Calculated properties

| compound | symmetry | case | expt. | theory | remark | result |
|---|---|---|---|---|---|---|
| NbTa3Co8 | P3m1 | - | - | PBE | - | N(E) within ~0.4 eV of E_F 1.368 states/eV per atom |
| sulphur | C2/m | - | - | r²SCAN | doubtful: it includes the strain energy of another functional's geometry | relative energy vs. the P3221 polymorph 572.1 meV/atom |
| niobium tungsten telluride (NbWTe4) | - | 2D sheet | - | r2SCAN+rVV10 | - | N(E) within ~0.2 eV of E_F 0.601 states/eV per atom |
| Na4PNBr2 | P3m1 | - | - | PBE | - | mass density 2.620 g/cm³; average nearest-neighbour interatomic distance 2.576 angstrom; unit-cell parameter a 4.174 angstrom; lattice constant c 12.46 angstrom; mean distance between the bromine site and the 6 closest atoms 3.025 angstrom |
| Lu4CoNi2Ge12 | Pmm2 | - | - | PBE | - | maximum site-projected spin moment 0.000 Bohr magnetons |
| NaYAsBr | R3m | +1% biaxial strain in the (0001) plane | - | PET-OMAD-S (machine-learned potential) | without LO-TO splitting | highest optical phonon frequency at Γ 199 cm⁻¹ |
| strontium tin sulfide (Sr2SnS4) | Ama2 | +2% uniaxial strain along [100] | - | PBEsol | - | conduction-band effective mass 0.40 m_e |
| MgSiS3 | - | 2D sheet | - | rev-vdW-DF2 | doubtful | WF 5.06 eV |
| PtMnSi | F-43m | - | - | PBE | - | B_0 139 GPa |
| lead hafnium tin oxide (Pb2HfSnO6) | P4/mmm | at 5 GPa | - | r²SCAN | - | unit-cell parameter a 4.074 angstrom; lattice constant c 8.089 angstrom; mass density 9.990 g/cm³; average nearest-neighbour interatomic distance 2.192 angstrom; shortest center-to-vertex distance in the Hf coordination polyhedron 2.037 angstrom; maximum distance from Hf to its first-shell neighbors 2.037 angstrom |
| lead iron cobalt oxide (Pb2FeCoO6) | Fm-3m | at 12 GPa | - | vdW-DF-cx | - | calculated energy gap 0.00 eV |
| barium scandium tantalum oxide (Ba2ScTaO6) | P4/mmm | +1.5% uniaxial strain along [100], other dimensions held | - | rSCAN | - | E_strain 2.769 meV/atom; uniaxial stress σ (positive in tension) 4.590 GPa |
| Pt4Ni4Ge3Si5 | Pm | +1.2% uniaxial strain along [010] | - | PET-OMat-S (machine-learned potential) | - | volume per atom 14.4 Å^3/atom |
| tin magnesium oxide (Sn5Mg3O8) | P4mm | - | - | LDA+U | - | calculated energy gap 1.12 eV |
| niobium vanadium carbide (Nb3VC2) | P3m1 | - | - | r2SCAN+D3(BJ) | doubtful: the cell is unstable against strain in DFT | C44 70.24 GPa; Poisson's ratio (Hill) 0.322; polycrystalline longitudinal sound velocity 6.972 km s⁻¹; transverse wave speed c_T in a polycrystalline solid 3.573 km s⁻¹; Debye temperature Θ_D from the average sound velocity 504.6 K |
| Al4SbP3 | P-43m | +2% uniaxial strain along [001], other dimensions held | - | MACE-MPA-0+D3(BJ) (machine-learned potential) | without LO-TO splitting | highest optical phonon frequency at Γ 388 cm⁻¹ |
| aluminum gallium magnesium oxide (AlGaMgO4) | R3m | -1.2% biaxial strain in the (11-20) plane | - | PBEsol | - | out-of-plane strain normal to (11-20) 1.354 % |
| TiTaMoCo9 intermetallic | P4mm | - | - | MACE-MPA-0 (machine-learned potential) | - | E_form -0.18 eV/atom |
| HfTa3Si4 | Pm | - | - | PET-OMAD-S (machine-learned potential) | - | E_form -0.62 eV/atom |
| cubic strontium zirconium oxide | - | +3% biaxial strain in the (111) plane, other dimensions held | - | PBE | - | hole effective mass m_h* harmonically averaged over directions 1.377 m_e; E_strain 26.54 meV/atom; average in-plane stress (tensile positive) 9.419 GPa |
| CsGaS2-mC16 | - | +1% uniaxial strain along [010] | - | HSE06@PBE | - | calculated energy gap 4.02 eV |
| Ir2AgCuAl12 intermetallic | P3m1 | - | - | PBEsol | - | volume per atom 16.1 Å^3/atom |
| Al2PAs | R3m | +2.4% biaxial strain in the (0001) plane, other dimensions held | - | PBEsol | - | average nearest-neighbour interatomic distance 2.425 angstrom; shortest center-to-vertex distance in the P coordination polyhedron 2.390 angstrom; maximum distance from P to its first-shell neighbors 2.443 angstrom |
| α-Bi2SeO5 | Aem2 | -1.5% biaxial strain in the (100) plane | - | HSE06 | - | calculated energy gap 4.00 eV |
| tin germanide (SnGe4) | R3m | -1.2% biaxial strain in the (010) plane | - | GFN1-xTB (tight binding) | - | volume per atom 25.5 Å^3/atom |
| scandium lutetium oxide (ScLuO3) | P3m1 | +0.8% biaxial strain in the (0001) plane | - | MS2 | - | calculated energy gap 3.94 eV |
| wurtzite cuprous chloride | P63mc | - | volume = 21.25 Å³/atom (diffraction) | PBE+D3(BJ)+U | - | volume per atom 19.2 Å^3/atom |
| HfGe2SiO8 | Pm | on the lattice of HfSn2SiO8 | - | PBEsol | - | conduction-band effective mass 0.23 m_e |
| TiSi2O6 | C2 | +1.5% biaxial strain in the (001) plane | - | rigid-ion Morse (force field) | - | E_strain 1.343 meV/atom; average in-plane stress (tensile positive) 0.965 GPa |
| Ti2ZrMoSi4 | Pm | -3% uniaxial strain along [001] | - | WC | - | N(E) within ~0.2 eV of E_F 0.612 states/eV per atom |
| In3GaBi4 intermetallic | Pmm2 | +1.2% biaxial strain in the (100) plane | - | PBEsol | - | maximum distance from Bi to its first-shell neighbors 3.940 angstrom; out-of-plane strain normal to (100) -1.613 % |
| ScGaAl2S6 | R3 | - | - | PBE | - | hole effective mass m_h* harmonically averaged over directions 0.873 m_e |